Within AM05, ZnAgAu2 [P4/mmm, no. 123] (remark: without LO-TO splitting) is found to have a maximum zone-center phonon frequency (no LO-TO splitting) of 178 cm^-1.
Within HSE06, Zr2Ti2GeSi [P4mm] (+2% biaxial strain in the (001) plane, other dimensions held) (remark: without LO-TO splitting) is found to have a maximum zone-center phonon frequency (no LO-TO splitting) of 332 cm^-1.
ZrHf3CN3 [Immm, no. 71] was studied in r2SCAN+SOC, where its volume equals 11.9 Å3/atom.
Within HISS, AlYGe [P-6m2, no. 187] is found to have a computed energy band gap of 0.00 eV.
Within PBEsol, Al8NiCu3 [Pm-3m, no. 221] (cell parameters taken from NiPt3Al8) is found to have a computed energy band gap of 0.00 eV.
Mo3TiS6Te2 [P3m1, no. 156] was studied in BEEF-vdW, where its mean density of states in a window of roughly ±0.4 eV centred on EF equals 0.197 states/eV per atom.
ScPt2 [I4/mmm] was studied in r2SCAN, where its in-plane ρ0 × λ (⊥ c) equals 16.55 10⁻¹⁶ Ω m² and its out-of-plane (c-axis) ρλ product equals 8.369 10⁻¹⁶ Ω m².
Within r2SCAN, RhTi2Mg [P4mm, no. 99] (under an applied pressure of 6 GPa) is found to have a mean density of states in a window of roughly ±0.2 eV centred on EF of 0.419 states/eV per atom and a Fermi-surface average of vF of 3.796 10⁵ m/s.
In experiments on unstrained KAuO2 (Pmmm), the volume is 15.75 Å³/atom (diffraction). Within PBEsol, potassium aurate(III) [Cmcm, no. 63] ((001)-plane biaxial strain: +1.5%) is found to have a volume of 19.7 Å3/atom.
Experimentally, Cu2ZnGeSe4 (I-42m) has a volume of 21.73 Å³/atom (diffraction). kesterite-type CZGeSe was studied in r2SCAN, where its volume equals 21.8 Å3/atom.
Experiment gives PdRb2C2 (P-3m1) an optical gap of 2.77 eV (at the absorption edge's inflection point, at an unstated temperature, by diffuse reflectance, on a powder). PdRb2C2 [P-3m1, no. 164] was studied in evGW@r2SCAN, where its computed energy band gap equals 2.74 eV.
Within r2SCAN, RhNaCs2Cl6 [P-3m1, no. 164] is found to have an orientationally averaged effective hole mass (harmonic average) of 4.011 m_0.
Within r2SCAN, Cu2BeBr3Cl [Cm, no. 8] is found to have a ρ of 4.264 g/cm3, a mean nearest-neighbour (NN) spacing of 2.187 Å, a unit-cell parameter a of 7.989 Å, a b lattice parameter of 7.857 Å, a c-axis length of 6.422 Å and a β angle of the conventional unit cell of 127.4 degrees.
SnNaP [R3m, no. 160] was studied in HSE06, where its formation energy from the elements equals -0.31 eV/atom.
Within HSE06, Al3Ca2 [Immm, no. 71] is found to have a volume of 24.7 Å3/atom.
Within mBEEF, Cr4N [Cmmm, no. 65] (under an applied pressure of 7.5 GPa) is found to have a volume of 9.9 Å3/atom.